Calculated properties

* CuZnTiHf (P4mm): PET-OMat-S (machine-learned potential) bulk modulus K 110 GPa
* WCu5Al4 (P4/mmm), on the lattice of WRu5Al4: r2SCAN meta-GGA calculated band gap 0.0 eV
* CaMg2BN3 (P6_3/mmc): SevenNet-0 (machine-learned potential) elastic constant C44 26.00 GPa, Poisson's ratio from the Hill-averaged bulk and shear moduli 0.344, polycrystalline longitudinal sound velocity 7.165 km s⁻¹, S-wave velocity of the polycrystalline material 3.494 km s⁻¹, ΘD (elastic) 480.6 K
* InGa3AsBi3 (Amm2), biaxial ε∥ = -0.5%, (001) plane: GGA-PBEsol strain energy 0.305 meV/atom, mean in-plane stress (negative in compression) -0.320 GPa
* KTlSeS (Ima2), +1.5% uniaxial strain along [010]: r2SCAN meta-GGA frequency of the lowest Γ-point optical mode (negative values denote imaginary frequencies) 41.70 1/cm, relative permittivity εr (electronic contribution, averaged over directions) 5.934, long-wavelength index of refraction (isotropic average) 2.436
* PtIr (Pmma): GGA-PBEsol frequency of the lowest Γ-point optical mode (negative values denote imaginary frequencies) 69.68 1/cm
* MnSeF (P3m1), sheared by +1.5% between the [11-20] and [1-100] axes: HSEsol calculated band gap 0.0 eV
* Heusler AlNi2V: PBEsol+DMFT largest long-lived d-shell local moment in the paramagnetic state 0.482 μB, maximum instantaneous local moment of a d shell 1.952 μB, quasiparticle mass enhancement 1.464
* GaPdBa (P4/nmm): HISS D(E) averaged from about 0.2 eV below to about 0.2 eV above EF 0.507 states/eV per atom
* Au2Rb2Se3S (Amm2): r2SCAN meta-GGA frequency of the lowest Γ-point optical mode (negative values denote imaginary frequencies) 25.05 1/cm
* HgCd3S2Te2 (R3m): Stillinger-Weber (force field) (remark: without LO-TO splitting) highest optical phonon frequency at Γ 349 1/cm
* Al3P2As (C222): PET-OMat-S (machine-learned potential) bulk modulus K 77 GPa
* AlZnCa (P-62m): PET-MAD-S 1.6 (machine-learned potential) formation energy per atom -0.3 eV atom⁻¹
* InSi5 (P4/mmm): PET-OMAD-S (machine-learned potential) mean atomic volume 16 A^3/atom
* Ag3CuCl4 (I-42m), +3.6% biaxial strain in the (100) plane: HSE06 hybrid DFT (remark: without LO-TO splitting) highest optical phonon frequency at Γ 211 1/cm
* Ga4Co2Fe (I4/mmm): HSE06 hybrid DFT calculated band gap 0.0 eV
* HgCd2Se3 (Cm): r²SCAN+rVV10 mean atomic volume 29 A^3/atom
* AuAgLi6O2 (P-6m2): r2SCAN meta-GGA frequency of the lowest Γ-point optical mode (negative values denote imaginary frequencies) -57.14 1/cm
* In2S2Se (Cc): GGA-PBEsol (remark: doubtful) relative permittivity εr (electronic contribution, averaged over directions) 6.821, long-wavelength index of refraction (isotropic average) 2.612
* CsSrCl3 (P4/mbm): PBEsol+D3 calculated band gap 5.3 eV
* GaIn2Te3 (P-3m1), biaxial ε∥ = -1%, (0001) plane: r2SCAN meta-GGA perpendicular strain ε⊥ along the (0001) normal 0.930 %
* MnP-type PdSi, biaxial ε∥ = -3%, (001) plane: PET-OMAD-S (machine-learned potential) frequency of the lowest Γ-point optical mode (negative values denote imaginary frequencies) 101.3 1/cm
* Mo2GaC (R3m): SCAN+rVV10 mean atomic volume 13 A^3/atom
* TaZrScO6 (P4_2nm), biaxial ε∥ = -2.4%, (001) plane: HSE06 hybrid DFT frequency of the lowest Γ-point optical mode (negative values denote imaginary frequencies) 67.23 1/cm
* CdMg5O6 (P2/m), in the unit cell of Mg5ZnO6: HSE06 hybrid DFT calculated band gap 5.0 eV
* BeCN2 (I-4m2), ε_biax = +4.5% in the (001) plane, all other strains zero: PET-OMat-S (machine-learned potential) strain energy 22.98 meV/atom, mean in-plane stress (negative in compression) 7.698 GPa
* BaCdCu2O4 (Cmmm): HSE06 hybrid DFT formation energy per atom -1.0 eV atom⁻¹
* ordered Mg0.2Cd0.8Se (I-4m2): DFT-LDA mean atomic volume 27 A^3/atom
* RhAgK2H6 (P-3m1): HISS mean atomic volume 15 A^3/atom
* B2 ZnMn: WC D(E) averaged from about 0.2 eV below to about 0.2 eV above EF 0.774 states/eV per atom, Fermi-surface average of vF 3.208 10⁵ m/s, spin polarisation near the Fermi level -26.74 %, highest spin moment of any atom 3.159 μB; vs experiment: Mn0.50Zn0.50 (alloy, β1, CsCl type, Pm-3m): ordered moment = 3.4 μB (for Mn, canted, total Mn moment, neutron diffraction)
* NbTi3CN3 (P4mm): PET-MAD-S 1.6 (machine-learned potential) bulk modulus K 272 GPa
* rock-salt SnS (Fm-3m): r2SCAN meta-GGA (remark: doubtful: the cell's symmetry or starting geometry may have kept it from a lower structure) mean atomic volume 24 A^3/atom; vs experiment: volume = 24.39 Å³/atom (diffraction)